cubic perovskite SrZrO₃, P = 3 GPa / PBE0@PBE / calculated minimum vertical band gap 6.293 eV
BiTeCl (space group P6₃mc), biaxially strained by +1.6% in the (0001) plane, cell otherwise fixed / PBE+D3(BJ) / calculated minimum vertical band gap 1.175 eV; vs lab value: BiTeCl (P63mc): band gap = 0.77 eV (an absorption edge that doping may raise slightly, at 5 K, by infrared transmission, on thin flakes)
Ge2Sb2Te5 (space group Cm), +2% biaxial strain in the (001) plane, other dimensions held / PBE (remark: doubtful: the gap is so narrow that the bands may be crossed or inverted) / calculated minimum vertical band gap 0.139 eV; vs lab value: unstrained Ge2Sb2Te5 (alloy, P-3m1): optical gap = 0.5 eV (optical absorption edge)
LaAsTe (space group Pnma) / PBEsol (remark: doubtful: the gap is so narrow that the bands may be crossed or inverted) / calculated minimum vertical band gap 0.057 eV
Ba₂ZrTiO₆ (space group P4/mmm), uniaxial strain ∥ [100]: +2.4% / LDA / calculated minimum vertical band gap 2.222 eV
vacancy-ordered double perovskite Cs₂TeI₆, +1.2% shear, axes [110] and [001] / PBE0@PBE / calculated minimum vertical band gap 2.784 eV
CaCu2O2 (space group I41/amd), -1% biaxial strain in the (001) plane / PBE+D3(BJ) / calculated minimum vertical band gap 1.510 eV
HfTiO₄ (space group P4̄2₁m) / B3LYP / calculated minimum vertical band gap 4.198 eV